DFT results

[RPBE] orthorhombic Pb4V2O4(Se2O5)(SeO3)4 in Fdd2 (remark: it relaxed far from the starting structure): mean atomic volume = 20.4 Å3/atom [experiment: volume 15.07 Å³/atom (296 K, diffraction)]
[r2SCAN] C14 ScFe2 in P63/mmc: mean atomic volume = 14.6 Å3/atom [experiment: ScFe2 (Fd-3m): volume 14.53 Å³/atom (diffraction)]
[B3LYP] orthorhombic LuNiSi3 in Cmmm: mean atomic volume = 16.2 Å3/atom
[LAK] rhombohedral RbTbSe2 in R-3m: mean atomic volume = 31.5 Å3/atom [experiment: volume 30.37 Å³/atom (153 K, diffraction)]
[BLYP] CsH2PO4 in P21/m: mean atomic volume = 16.2 Å3/atom [experiment: volume 14.67 Å³/atom (diffraction)]
[r2SCAN] Cs2SnI6 in Fm-3m: mean atomic volume = 46.1 Å3/atom [experiment: volume 43.67 Å³/atom (293 K, diffraction)]
[r²SCAN+rVV10] orthorhombic NaBF4: mean atomic volume = 11.3 Å3/atom [experiment: volume 12.11 Å³/atom (diffraction)]
[r²SCANh] C15 MgCu2: mean atomic volume = 14.2 Å3/atom [experiment: volume 14.42 Å³/atom (diffraction)]
[PET-OMATPES (a learned potential that was trained on r²SCAN), at its own relaxed structure and not DFT's] NaH in Fm-3m: mean atomic volume = 13.6 Å3/atom [experiment: volume 14.53 Å³/atom (diffraction)]
[r²SCAN-L] ZrGeTe4 in Cmc21: mean atomic volume = 31.4 Å3/atom [experiment: volume 29.04 Å³/atom (150 K, diffraction)]
[vdW-DF-cx] orthorhombic Cs2CuCl4 in Pnma: mean atomic volume = 31.9 Å3/atom [experiment: volume 32.85 Å³/atom (diffraction)]
[vdW-DF2] cubic BaSrTi2O6 in Fm-3m: mean atomic volume = 13.2 Å3/atom